Benchmark for orthorhombic LiGaS2

Lattice thermal conductivity at 300 K: calculated: Boltzmann equation in PBEsol 9.54 W/(m K); Boltzmann equation in r2SCAN+rVV10 11.69 W/(m K); DFT-r2SCAN 12 W/(m K); Slack's formula on r2SCAN's elastic constants 2.5 W/(m K); Boltzmann equation in the hybrid HSE06, by the Boltzmann equation in HSE06 12.04 W/(m K); Boltzmann equation in r2SCAN 11.96 W/(m K) | lab: 9.108 W/(m K) (thermal conductivity, along b, 296.7 K, laser flash); 8.44 W/(m K) (thermal conductivity, along a, 296.5 K, laser flash); 9.11 W/(m K) (thermal conductivity, along b, at 296.7 K, by the laser flash method, on a single crystal); 10.06 W/(m K) (thermal conductivity, along c, 296.6 K, laser flash)
Band gap: calculated: an optimally tuned hybrid with spin-orbit coupling, on the r2SCAN structure 5.07 eV; DFT-r2SCAN 3.66 eV; DFT (LDA) 2.82 eV; HISS, on the r2SCAN structure 4.80 eV; G0W0@r2SCAN, plus r2SCAN's shift by spin-orbit coupling, on the r2SCAN structure 4.89 eV; B3LYP 4.30 eV; PBE+D3 3.12 eV; PBE0 4.94 eV; HSE06@PBE 4.07 eV; HSE06, on the r2SCAN structure 4.25 eV; DFT-HSE06 4.25 eV; DFT-PBE 2.94 eV; DD-r2SCANH with spin-orbit coupling 5.05 eV; r2SCAN+D3 3.74 eV | lab: 4.15 eV; 4.02 eV (optical gap, at 80 K, from a Tauc plot of absorption, on a single crystal); 3.93 eV (300 K, optical absorption)
Density: calculated: DFT-r2SCAN 2.91 g/cm³; DFT-PBE 2.84 g/cm³; r2SCANh 2.92 g/cm³; r2SCAN+rVV10 2.95 g/cm³; DFT-HSE06 2.9 g/cm³; r2SCAN+D4 2.96 g/cm³; DFT-PBEsol 2.898 g/cm³ | lab: 2.94 g/cm³ (calculated X-ray density)
Volume: calculated: HSEsol 19.64 Å³/atom; DFT-PBE 20.57 Å³/atom; DFT-r2SCAN 20.06 Å³/atom; DFT (LDA) 19.02 Å³/atom; DFT-HSE06 20.15 Å³/atom; vdW-DF-cx 20.06 Å³/atom; optB88-vdW 20.25 Å³/atom; vdW-DF2 21.39 Å³/atom; PBE0 20.12 Å³/atom; PET-OMAD-S+D3(BJ) (machine-learned potential) 18.97 Å³/atom; r2SCAN+D3 19.65 Å³/atom; PET-OMat-S (machine-learned potential) 20.54 Å³/atom; RPBE 21.42 Å³/atom; DFT-PBEsol 20.17 Å³/atom | lab: 20.01 Å³/atom (diffraction); 19.90 Å³/atom (diffraction)